First-principles data

According to N12, KMoOsO6 (P312) has a N(E) within ~0.4 eV of EF of 0.370 states/eV per atom, a near-EF spin polarization of 17.66 % and a maximum spin magnetic moment on a single atom of 1.563 Bohr magnetons.
According to DFT (PBEsol), Cr7Se8 (C2/m) has a formation energy of -0.34 eV atom⁻¹.
At the r2SCAN-L level, Ba4N2S (Fd-3m) shows an average volume per atom of 31.1 Å³/atom.
At the AM05 level, Co2Si-type Ni2Ge shows a calculated band gap of 0.00 eV.
At the DFT-LDA level, In3Se (Imm2) (remark: doubtful: it relaxed to a cell whose proportions differ from the given one's by over 8%) shows a N(E) within ~0.2 eV of EF of 0.332 states/eV per atom and a mean Fermi velocity ⟨vF⟩ of 8.941 10⁵ m/s.
According to WC, rutile WO2 (P42/mnm) has an average volume per atom of 11.0 Å³/atom. Experiment gives WO2 (P21/c) a volume of 11.09 Å³/atom (diffraction).
According to PET-OMat-S (machine-learned potential), Mo3GaC2 (P63/mmc) (remark: without LO-TO splitting) has a highest optical phonon frequency at Γ of 595 cm-1.
At the PET-OMat-S (machine-learned potential) level, NiRuGe2 (P2_1/m) shows an incompressibility of 153 GPa.
At the OFR2 level, HfPd6Al (Amm2) shows a N(E) within ~0.4 eV of EF of 0.498 states/eV per atom.
At the r2SCAN+rVV10 level, SnVMoS6 (P3m1) (at 4 GPa) shows a calculated band gap of 0.00 eV.
At the DFT (PBEsol) level, SrIn2S4 (I422) (remark: without LO-TO splitting) shows a highest optical phonon frequency at Γ of 348 cm-1.
According to DFT (PBEsol), moganite (SiO2) (C2/c) ((010) plane strained biaxially by -0.8%) has a calculated band gap of 5.72 eV. As measured, unstrained SiO2 (quartz, P3121) has a band gap of 9.0 eV (approximate).
According to DFT (PBEsol), LaDyCu2Si2 (P-3m1) has a mass density of 6.954 g/cm3, an average nearest-neighbour interatomic distance of 2.618 angstrom, an a-axis lattice constant of 4.148 angstrom, a length of lattice vector c of 7.765 angstrom and an average of the 12 shortest interatomic distances from the Dy site of 2.987 angstrom.
According to revTPSS, MoReS4 (P-6m2) has a reflectance R at λ = 589 nm of 37.46 %, a refractive index at a wavelength of 589 nm of 3.987, a k (589 nm) of 0.793, a refractive index at a wavelength of 193 nm of 1.746 and a k (193 nm) of 2.362.
At the DFT (PBEsol) level, Y2AlCo3 (R-3m) shows a N(E) within ~0.2 eV of EF of 0.986 states/eV per atom.
At the DFT (PBEsol) level, nickeline (NiAs) (P6_3/mmc) ((0001)-plane biaxial strain: +2.25%, cell clamped out of plane) (remark: without LO-TO splitting) shows a highest optical phonon frequency at Γ of 291 cm-1.
According to PBEsol+DMFT, Mn3Pd4In (I4/mmm) (at 8 GPa) (remark: not the ground state) has a calculated band gap of 0.00 eV.
According to DFT (PBEsol), CuGe4Se3Te2 (I4mm) has a formation energy of -0.09 eV atom⁻¹.
According to SCAN, C4H3N3 (Pc) (at 6 GPa) has a calculated band gap of 4.28 eV.
According to DFT (PBEsol), NbIr2Al5 (I4/mmm) (on the lattice of NbNi2Al5) has a calculated band gap of 0.00 eV.
At the PET-OMat-S (machine-learned potential) level, Cu2GeSe3 (Cc) shows an average volume per atom of 22.3 Å³/atom. Measurements on it find a volume of 21.48 Å³/atom (293 K, diffraction).
According to MACE-MPA-0 (machine-learned potential), Pd8Tl (I4/mmm) has a C44 of 62.55 GPa, a Hill-averaged Poisson ratio of 0.365, a longitudinal sound velocity vl (polycrystalline) of 3.973 km s⁻¹, a vt (polycrystal) of 1.833 km s⁻¹ and an elastic-constant Debye temperature TD of 242.8 K.
At the r2SCAN meta-GGA level, HfMnRhNi (F-43m) shows a mass density of 10.92 g/cm3, an average nearest-neighbour interatomic distance of 2.692 angstrom, an a-axis lattice constant of 6.216 angstrom and an average of the 8 shortest interatomic distances from the Ni site of 2.692 angstrom.
According to PET-OMat-S (machine-learned potential), HfCoNiSi3 (R3m) has a lowest zone-centre optic mode frequency (negative when imaginary) of 107.4 cm-1.